DFT results

PET-OMat-S+D3(BJ) (machine-learned potential) predicts that zinc germanium nitride (space group R3m) (remark: without LO-TO splitting) has a highest Γ-point phonon frequency of 752 cm^-1. In the lab, ZnGeN2 (Pna21) shows a highest zone-centre phonon of 785.9 cm⁻¹ (single crystal, polarized micro-Raman). DFT-PBEsol gives SnSi₇ (space group P-43m) (+1.5% strain along [110], no Poisson relaxation) (remark: without LO-TO splitting) a highest Γ-point phonon frequency of 468 cm^-1. SevenNet-0 (machine-learned potential) predicts that cubic strontium disilicide (remark: without LO-TO splitting) has a highest Γ-point phonon frequency of 323 cm^-1. PET-OMAD-S+D3(BJ) (machine-learned potential) predicts that CdZnSe₂ (space group P3m1) (remark: without LO-TO splitting) has a highest Γ-point phonon frequency of 220 cm^-1. rev-vdW-DF2 predicts that gallium arsenide (space group P6₃/mmc) (remark: without LO-TO splitting) has a highest Γ-point phonon frequency of 308 cm^-1. In the lab, GaAs (F-43m) shows a highest zone-centre phonon of 267.5 cm⁻¹ (zone-centre TO phonon). PET-OMat-S (machine-learned potential) predicts that In₃AlAs₃Sb (space group R3m) (remark: without LO-TO splitting) has a highest Γ-point phonon frequency of 300 cm^-1. DFT-PBEsol gives GaBP₂ (space group P-4m2) (remark: without LO-TO splitting) a highest Γ-point phonon frequency of 675 cm^-1. GFN1-xTB (tight binding) gives In₂PAs (space group P-4m2) (remark: without LO-TO splitting) a highest Γ-point phonon frequency of 327 cm^-1. DFT-PBE predicts that L12 Pd3Au (space group Pm-3m) (remark: without LO-TO splitting) has a highest Γ-point phonon frequency of 194 cm^-1. SevenNet-l3i5 (machine-learned potential) gives a sheet of Sb2STe2 (remark: without LO-TO splitting) a highest Γ-point phonon frequency of 242 cm^-1. DFT-PBE predicts that V₂GeSn (space group P3m1) (remark: without LO-TO splitting) has a highest Γ-point phonon frequency of 326 cm^-1. DFT-PBE gives LiMg₂Pt (space group Fm-3m) (+0.5% biaxial strain parallel to (001)) (remark: without LO-TO splitting) a highest Γ-point phonon frequency of 381 cm^-1. DFT-PBEsol predicts that RhNiAl₂ (space group C2/m) (remark: without LO-TO splitting) has a highest Γ-point phonon frequency of 384 cm^-1. DFT (LDA) predicts that B₂NP (space group R3m) (-1% biaxial strain parallel to (0001)) (remark: without LO-TO splitting) has a highest Γ-point phonon frequency of 1006 cm^-1. r2SCAN+D4 gives InGaN2 (space group P-4m2) (+1% biaxial strain in the (001) plane, other dimensions held) (remark: without LO-TO splitting) a highest Γ-point phonon frequency of 618 cm^-1. MACE-MPA-0+D3(BJ) (machine-learned potential) predicts that Si₂CO₂ (space group I-4m2) (remark: doubtful: it relaxed to a cell whose proportions differ from the given one's by over 8%; without LO-TO splitting) has a highest Γ-point phonon frequency of 742 cm^-1. MACE-MPA-0 (machine-learned potential) gives Ba2HfO4 (space group I4/mmm) (at 12 GPa) (remark: without LO-TO splitting) a highest Γ-point phonon frequency of 609 cm^-1. PET-OMat-S (machine-learned potential) predicts that Rh6GeSi (space group P4/mmm) (remark: without LO-TO splitting) has a highest Γ-point phonon frequency of 251 cm^-1. DFT-PBEsol gives Ga4PAs2Sb (space group Pm) (remark: without LO-TO splitting) a highest Γ-point phonon frequency of 338 cm^-1. DFT-PBE gives Al2PAs (space group P3m1) (+3.6% biaxial strain in the (0001) plane) (remark: without LO-TO splitting) a highest Γ-point phonon frequency of 392 cm^-1. PET-OMat-S (machine-learned potential) predicts that ZrCoAuIn (space group P4mm) (remark: without LO-TO splitting) has a highest Γ-point phonon frequency of 187 cm^-1. DFT-r2SCAN gives CsGeI2Br (space group Pmmm) (-1% biaxial strain in the (001) plane) (remark: without LO-TO splitting) a highest Γ-point phonon frequency of 136 cm^-1. GFN1-xTB (tight binding) gives a two-dimensional (2D) nanosheet of MoSSe (biaxially strained in plane by -1.5%) (remark: without LO-TO splitting) a highest Γ-point phonon frequency of 381 cm^-1. DFT-PBEsol predicts that K2NiF4-type barium orthoplumbate (remark: without LO-TO splitting) has a highest Γ-point phonon frequency of 557 cm^-1. PET-OMat-S (machine-learned potential) predicts that Al₆N₅P (space group P3m1) (remark: without LO-TO splitting) has a highest Γ-point phonon frequency of 810 cm^-1. MACE-MPA-0 (machine-learned potential) gives MgZn₄CdS₆ (space group C2) (remark: without LO-TO splitting) a highest Γ-point phonon frequency of 331 cm^-1. PBE+D3(BJ) gives InTe (space group R3m) (remark: without LO-TO splitting) a highest Γ-point phonon frequency of 201 cm^-1. PET-OMat-S (machine-learned potential) predicts that HfVTi₂O₈ (space group P422) (remark: without LO-TO splitting) has a highest Γ-point phonon frequency of 748 cm^-1. DFT-PBE gives cubic lithium bismuthide (remark: without LO-TO splitting) a highest Γ-point phonon frequency of 318 cm^-1. PET-OMAD-S (machine-learned potential) gives Ta₂Mo (space group Fmmm) (remark: without LO-TO splitting) a highest Γ-point phonon frequency of 194 cm^-1. MACE-MPA-0 (machine-learned potential) predicts that HfTiV₂O₈ (space group C222) (remark: without LO-TO splitting) has a highest Γ-point phonon frequency of 762 cm^-1. DFT-PBEsol gives Cd₂GaTaAs₄ (space group Pmm2) (remark: without LO-TO splitting) a highest Γ-point phonon frequency of 256 cm^-1.